First-principles data

| Compound | Symmetry | Case | Functional | Remark | Result | expt. |
|---|---|---|---|---|---|---|
| 3C-SiC | F-43m | uniaxial [001] strain of -1.5% | PBE+D3(BJ) | doubtful: the result may have an error that comes from the set-up or the analysis | electron band mass 0.30 m₀ | unstrained SiC (zincblende, F-43m): electron mass = 0.31 m_e |
| Li2TaNbO6 | P4/mmm | - | PBE0@PBE | - | computed minimum direct band gap 4.666 eV | - |
| Hf2TaS2Se4 | - | freestanding sheet, strained +0.75% along both in-plane axes | DFT-PBE | - | DOS near E_F (about ±0.2 eV) 0.314 states/eV per atom | - |
| tetragonal Ga2Cu | P4/mmm | - | DFT-PBE | - | V/N 17.2 Å³/atom | volume = 15.59 Å³/atom (diffraction) |
| monoclinic TaNbO5 | Cm | - | DFT-PBE | - | heat of formation -2.77 eV per atom | - |
| rhombohedral Li8HfO6 | R-3 | +2.4% (11-20) biaxial strain, out-of-plane dimension fixed | PBE0@PBE | - | computed minimum direct band gap 7.740 eV | - |
| beta-GaSe | P6_3/mmc | - | DFT (LDA) | - | computed band gap E_g 0.71 eV | band gap = 2.0 eV |
| tetragonal Ga3SbS4 | I4/mmm | -3% equibiaxial strain in (001) | DFT-r2SCAN | - | lattice strain perpendicular to the (001) planes 2.198 % | - |
| Sc2Ge2Te5 | P-3m1 | P-3m1 order with 43% unlike pairs | DFT (LDA) | doubtful: it includes the strain energy of another functional's geometry | energy relative to the P-3m1 ordering with 29% unlike pairs 12.59 meV per atom | - |
| tetragonal Hf3ZrO8 | P-4m2 | - | WC | - | computed minimum direct band gap 4.351 eV | - |
| hexagonal TiReGe | P-62m | uniaxial [11-20] strain of -1% | SevenNet-0 (machine-learned potential) | - | V/N 15.0 Å³/atom | - |
| β-Ga2Se3 | Cc | - | HSE06@PBE | - | computed band gap E_g 1.95 eV | band gap = 1.98 eV (β, 300 K, electrical) |
| trigonal Ga2BP3 | P3m1 | - | DFT-r2SCAN | - | electron band mass 0.25 m₀ | - |
| cubic Th | Fm-3m | initial structure: fcc | r²SCAN+rVV10 | - | V/N 32.0 Å³/atom | volume = 32.86 Å³/atom (diffraction) |
| cubic NiAl2 | Fm-3m | - | DFT-PBEsol | - | DOS near E_F (about ±0.2 eV) 0.429 states/eV per atom; Fermi-surface average of v_F 8.992 10⁵ m/s; shear modulus (VRH average) 55.33 GPa; VRH Young's modulus 143.9 GPa; elastic stiffness c11 197.9 GPa; elastic stiffness c12 81.37 GPa | - |
| tetragonal MnFePd6 | P4/mmm | using the MnFeNi6 cell parameters | DFT-PBE | - | mean distance to the closest neighbouring atom 2.509 Å; mean Pd-site bond distance (CN = 12) 2.515 Å | - |
| CdHfSi2O7 | C2 | - | DFT-PBEsol | - | electron band mass 0.47 m₀ | - |
| orthorhombic Al6P2AsSb3 | Pmm2 | - | PBE0 | - | computed minimum direct band gap 2.202 eV | - |
| Zn2SSe | P3m1 | - | PBE+D3 | - | computed band gap E_g 1.38 eV | - |
| Sc2AlN3 | Immm | - | RPBE | doubtful | electron band mass 0.33 m₀ | - |
| trigonal Bi2SbS3 | P-3m1 | P = 2 GPa | PBE+D3(BJ) | doubtful | density of states at the Fermi level 0.494 states/eV per atom | - |
| tetragonal Al3As2Sb | I-4m2 | - | MS2 | - | V/N 25.0 Å³/atom | - |
| tetragonal Ba2CaWO6 | I4/m | - | PET-OMat-S (machine-learned potential) | - | V/N 15.5 Å³/atom | volume = 14.81 Å³/atom (diffraction) |
| LaLuO3 | P3m1 | - | PW91 | doubtful: it includes the strain energy of another functional's geometry | heat of formation -3.41 eV per atom | - |
| CuAu-ordered InGaSb2 | - | - | DFT-PBE | - | wavenumber of the lowest-lying optical phonon at the Brillouin zone centre (negative if imaginary) 42.53 cm⁻¹ | - |
| orthorhombic AlB7N8 | Imm2 | - | GFN1-xTB (tight binding) | doubtful: it relaxed to a cell whose proportions differ from the given one's by over 8% | V/N 10.8 Å³/atom | - |
| Zr4S3Se5 | P3m1 | - | DFT-r2SCAN | doubtful: it includes the strain energy of another functional's geometry | heat of formation -1.66 eV per atom | - |
| HfV | P-6m2 | - | DFT (LDA) | - | total magnetic moment per atom 0.49 μ_B/atom | - |
| ζ-Fe2N-type W2C | - | -1.6% equibiaxial strain in (001) | rev-vdW-DF2 | - | DOS near E_F (about ±0.4 eV) 0.477 states/eV per atom | - |
| orthorhombic HfTi3N2 | Amm2 | uniaxial [010] strain of -0.5% | DFT-PBEsol | - | maximum first-shell bond length around nitrogen 2.196 Å; mean transverse normal strain 0.098 % | - |
| hexagonal Ag2V3S6Te | P-62m | uniaxial [1-100] strain of +2.4% | MS2 | - | computed band gap E_g 0.00 eV | - |
| rhombohedral NaLiTa2O6 | R3 | -1% equibiaxial strain in (10-10) | DFT-PBE | - | lattice parameter c 13.76 Å; mass per unit volume 7.033 g/cm^3; mean distance to the closest neighbouring atom 1.994 Å; shortest Li–X distance (X in the first shell) 2.190 Å; maximum first-shell bond length around lithium 2.266 Å; lattice strain perpendicular to the (10-10) planes 0.543 % | - |